Computed values

MACE-MPA-0 (machine-learned potential) predicts that Ca2Lu3ScO8 [Cm] (remark: without LO-TO splitting) has a top optical phonon of 616 cm⁻¹. HSE12s gives Pb2Ti2O5 [P4/mmm] (remark: without LO-TO splitting) a top optical phonon of 541 cm⁻¹. MACE-MPA-0 (machine-learned potential) gives Ni2CuAl [P2/m] (remark: without LO-TO splitting) a top optical phonon of 317 cm⁻¹. GGA-PBEsol predicts that ScRu2BP [Cmcm] (remark: without LO-TO splitting) has a top optical phonon of 914 cm⁻¹. PET-OMat-S (machine-learned potential) predicts that Zr2PtNi3Si4 [P-4m2] (remark: without LO-TO splitting) has a top optical phonon of 453 cm⁻¹. PET-OMat-S (machine-learned potential) predicts that K2PdS2 [Cmc21] (remark: without LO-TO splitting) has a top optical phonon of 312 cm⁻¹. PET-OMat-S (machine-learned potential) predicts that CoNiAg6 [Cmmm] (remark: without LO-TO splitting) has a top optical phonon of 214 cm⁻¹. PET-MAD-S 1.6 (machine-learned potential) predicts that K2AcBiS4 [P2/m] (remark: without LO-TO splitting) has a top optical phonon of 235 cm⁻¹. PET-OMat-S (machine-learned potential) predicts that WTi2Al3 [Amm2] (remark: without LO-TO splitting) has a top optical phonon of 341 cm⁻¹. PET-OMAD-S (machine-learned potential) predicts that Cd2Sn2HgTe5 [Cm] (remark: without LO-TO splitting) has a top optical phonon of 120 cm⁻¹. r²SCAN+D3(BJ) predicts that C6H3Cl2NO2 [P21/m] (P = 4 GPa) (remark: without LO-TO splitting) has a top optical phonon of 3262 cm⁻¹. PET-OMat-S (machine-learned potential) predicts that Co2Pt4Ni3 [C2/m] (remark: without LO-TO splitting) has a top optical phonon of 257 cm⁻¹. Stillinger-Weber (force field) gives Hg2Zn2SeTe3 [P-4m2] (remark: without LO-TO splitting) a top optical phonon of 299 cm⁻¹. rVV10 predicts that CO2 [P42/mnm] (P = 1 GPa) (remark: without LO-TO splitting) has a top optical phonon of 2307 cm⁻¹. As measured, CO2 (alpha-CO2 (cubic), Pa-3) has a highest zone-centre phonon of 2344 cm⁻¹ (film, 65 K, infrared transmission spectroscopy). GGA-PBEsol gives RbLaS2 [R-3m] (on the lattice of RbLaSe2) (remark: without LO-TO splitting) a top optical phonon of 216 cm⁻¹. GGA-PBEsol gives NbCu2 [I4/mmm] (remark: without LO-TO splitting) a top optical phonon of 229 cm⁻¹. r2SCAN meta-GGA predicts that Mg2Co2Si [P4/mbm] (remark: without LO-TO splitting) has a top optical phonon of 424 cm⁻¹. SevenNet-0 (machine-learned potential) predicts that Os2CoGe [F-43m] (remark: without LO-TO splitting) has a top optical phonon of 113 cm⁻¹. rVV10 gives CS2 [P42/mnm] (P = 3 GPa) (remark: without LO-TO splitting) a top optical phonon of 1482 cm⁻¹. When CS2 (Cmce) at ambient pressure is measured, the highest zone-centre phonon is 1530 cm⁻¹ (ATR infrared). HSE06 hybrid DFT predicts that HfAl8 [I4/mmm] (remark: without LO-TO splitting) has a top optical phonon of 302 cm⁻¹. MACE-MPA-0 (machine-learned potential) predicts that CaNi2AlIn [I-4m2] (remark: without LO-TO splitting) has a top optical phonon of 223 cm⁻¹. MACE-MPA-0 (machine-learned potential) predicts that Ba2Sc2Sn2O [I4/mmm] (remark: without LO-TO splitting) has a top optical phonon of 312 cm⁻¹. PET-OMat-S+D3(BJ) (machine-learned potential) predicts that Ga2TeSe [P63mc] (+1.6% biaxial strain in the (0001) plane) (remark: without LO-TO splitting) has a top optical phonon of 280 cm⁻¹. MACE-MPA-0 (machine-learned potential) predicts that Au3GaSbBi [P21/m] (remark: without LO-TO splitting) has a top optical phonon of 149 cm⁻¹.